crystal & space group & case & theory & remark & result & measured \\
\hline
CaSnN2 & R-3m & temperature: 300 & Boltzmann equation in r2SCAN+rVV10 & - & mean phonon thermal conductivity κ_ph at room temperature calculated using r2SCAN with van der Waals corrections 17.8 W/mK; minimum over directions of the lattice thermal conductivity κ_l at room temperature from r2SCAN Boltzmann transport 13.38 W/mK; max-to-min anisotropy ratio of the phonon thermal conductivity at room temperature from r²SCAN BTE calculations 1.49; mean fractional phonon linewidth at room temperature from r²SCAN Boltzmann transport calculations 1.60 %; r2SCAN BTE coherent share of κ_lat at room temperature 1.04 % & - \\
NaZnSb & Pnma & (101) surface & r2SCAN & - & E_surf 0.4 J/m² & - \\
KFePtO4 & P21/m & - & r2SCAN+U & - & average volume per atom 15 A^3/atom & - \\
Cu21OTe16 & Pm & - & r2SCAN & - & density of states at the Fermi level 0.41 per eV per atom & - \\
BaTa4O8 & P-6m2 & - & r2SCAN & - & enthalpy of formation -2.8 eV/atom & - \\
Gd2CoIrB4 & P21/m & temperature: 300 & Boltzmann equation in r2SCAN+rVV10 & without scattering by spins & mean phonon thermal conductivity κ_ph at room temperature calculated using r2SCAN with van der Waals corrections 17.2 W/mK; minimum over directions of the lattice thermal conductivity κ_l at room temperature from r2SCAN Boltzmann transport 14.56 W/mK; max-to-min anisotropy ratio of the phonon thermal conductivity at room temperature from r²SCAN BTE calculations 1.34 & - \\
inverse spinel MgIn2S4 & Imma & - & r2SCAN+rVV10 & - & compression modulus 77 GPa & - \\
Mg2HfZr3N6 & P-1 & - & r2SCAN & - & difference in reflectivity between polarization directions at a wavelength of 555 nm 11 points & - \\
Mg2CuAgSb2 & I-4c2 & - & r2SCAN+rVV10 & - & mass density 6.20 g/cm3; energy above the convex hull of competing phases 45 meV per atom; E_coh 3.01 eV/atom & - \\
Cs3SrSiS4I & P21 & - & r2SCAN & - & compression modulus 10 GPa & - \\
Zn4Sb7AsO16 & Pm & - & r2SCAN+rVV10 & - & compression modulus 57 GPa & - \\
MgPtTeO6 & P-31c & (0001) surface & r2SCAN & - & E_surf 0.7 J/m² & - \\
MgNi3B2 & P6222 & - & r2SCAN & - & compression modulus 208 GPa & - \\
monazite-type YPO4 & - & - & r2SCAN & - & average volume per atom 11 A^3/atom & YPO4 (I41/amd): volume 11.87 Å³/atom (diffraction) \\
IrAsS3 & Pnma & - & HSE06+D3 & - & net spin moment 0.0 μB/atom & - \\
In16O17 & Amm2 & - & r2SCAN & - & average volume per atom 18 A^3/atom & - \\